{"compound": "Ag2AlGaS2Te2", "space_group": "C2", "method": "revTPSS", "calculated band-gap energy [eV]": 1.0}
{"compound": "NaHSe", "space_group": "P21/m", "method": "HSE", "lowest zone-centre optic mode frequency (negative when imaginary) [cm-1]": 52.70}
{"compound": "hexagonal CdSe", "system": "under uniaxial strain of -2.4% in the [1-100] direction", "method": "optB88-vdW", "calculated band-gap energy [eV]": 0.4, "experiment": "unstrained CdSe (P63mc): band gap 1.73 eV (bulk)"}
{"compound": "tetragonal O3SrZr", "system": "at 12 gigapascals", "method": "HSE", "effective mass of electrons [m0]": 0.66}
{"compound": "CrMoV2", "space_group": "P4/mmm, #123", "method": "PET-OMat-S (machine-learned potential)", "remark": "without LO-TO splitting", "highest-frequency Γ mode without LO–TO splitting [cm-1]": 318}
{"compound": "In3PSb2", "space_group": "P4/mmm, #123", "method": "GGA-PBEsol", "lowest zone-centre optic mode frequency (negative when imaginary) [cm-1]": 25.95}
{"compound": "ordered BaSi0.25Ge0.75", "space_group": "Cm, #8", "system": "uniaxial [010] strain of +1.6%, laterally clamped", "method": "HSE", "calculated band-gap energy [eV]": 0.0}
{"compound": "SSeSnZn", "space_group": "P63mc, #186", "system": "+1% biaxial strain in (0001), no Poisson relaxation", "method": "GLLB-SC", "remark": "doubtful", "effective mass of electrons [m0]": 0.47}
{"compound": "BaSb2O6", "space_group": "P-31m", "system": "on the lattice of PbSb2O6", "method": "GGA-PBEsol", "mean nearest-neighbor separation [angstrom]": 2.063, "⟨dNN⟩ (Ba site, 6-fold coordination) [angstrom]": 2.595}
{"compound": "PtS6Sn2", "space_group": "P-3m1, #164", "method": "LDA", "hole eff. mass (directional harmonic avg.) [m0]": 2.218}
{"compound": "C10H24P2O4", "space_group": "C2/m, #12", "system": "under uniaxial strain of -2% in the [001] direction", "method": "rVV10", "largest O–ligand distance in the first coordination shell [angstrom]": 1.269, "average transverse strain [%]": 1.046}
{"compound": "L12 Co3Ta", "method": "LDA", "volume per atom [Å³ per atom]": 11, "experiment": "volume 12.36 Å³/atom (diffraction)"}
{"compound": "VAu4", "space_group": "C2/m", "method": "rev-vdW-DF2", "magnetic moment [μB per atom]": 0.0, "experiment": "VAu4 (I4/m): saturation moment per atom 0.2 μB (approximate, one of several experimental values)"}
{"compound": "IrSiTa", "space_group": "Pnma, #62", "method": "PET-MAD-S 1.6 (machine-learned potential)", "Voigt–Reuss–Hill shear modulus [GPa]": 102.0, "E_VRH [GPa]": 266.3, "Poisson's ratio (Voigt–Reuss–Hill average)": 0.305, "isotropic aggregate VP [km s⁻¹]": 4.885, "shear sound speed (polycrystalline) [km s⁻¹]": 2.589, "θD from elastic constants [K]": 352.6}
{"compound": "AgB2CuSe4", "space_group": "I-4, #82", "system": "+1% equibiaxial strain in (001)", "method": "r²SCAN", "total energy per atom referenced to zero strain [meV atom⁻¹]": 1.083, "mean biaxial stress (tension positive) [GPa]": 0.991}
{"compound": "Br4Cd2I4PbSn", "space_group": "P-1, #2", "system": "+0.75% equibiaxial strain in (100)", "method": "rVV10", "total energy per atom referenced to zero strain [meV atom⁻¹]": 0.425, "mean biaxial stress (tension positive) [GPa]": 0.259}
{"compound": "InNa2ScSe4", "space_group": "I-4, #82", "method": "GGA-PBEsol", "volume per atom [Å³ per atom]": 30}
{"compound": "AsCsNa2Se4", "space_group": "I-42m, #121", "method": "r²SCAN", "bulk modulus K [GPa]": 20}
{"compound": "ordered Hf0.5Ti0.5SeTe", "space_group": "P3m1, #156", "method": "rev-vdW-DF2", "volume per atom [Å³ per atom]": 26}
{"compound": "CdHg4SeTe4", "space_group": "Imm2", "method": "HISS+SOC", "volume per atom [Å³ per atom]": 33}
{"compound": "Cd2S5TeZn4", "space_group": "P3, #143", "method": "r²SCAN", "unit-cell edge length a [angstrom]": 6.945, "length of lattice vector c [angstrom]": 6.534, "density [g/cm^3]": 4.711, "mean nearest-neighbor separation [angstrom]": 2.398, "smallest first-neighbour distance of cadmium [angstrom]": 2.536, "largest Cd–ligand distance in the first coordination shell [angstrom]": 2.800}
{"compound": "Ag5F4I", "space_group": "I4/m", "method": "LDA", "remark": "doubtful: it includes the strain energy of another functional's geometry", "formation enthalpy [eV per atom]": -0.8}
{"compound": "In3AlNAs3", "space_group": "P3m1", "method": "MACE-MPA-0 (machine-learned potential)", "bulk modulus K [GPa]": 67}
{"compound": "ordered Sc2P0.5As0.5Bi", "space_group": "P2/m, #10", "system": "-2% equibiaxial strain in (010)", "method": "r²SCAN", "unit-cell edge length a [angstrom]": 6.759, "unit-cell parameter b [angstrom]": 4.043, "length of lattice vector c [angstrom]": 6.982, "density [g/cm^3]": 6.472, "mean nearest-neighbor separation [angstrom]": 2.736, "smallest first-neighbour distance of phosphorus [angstrom]": 2.652}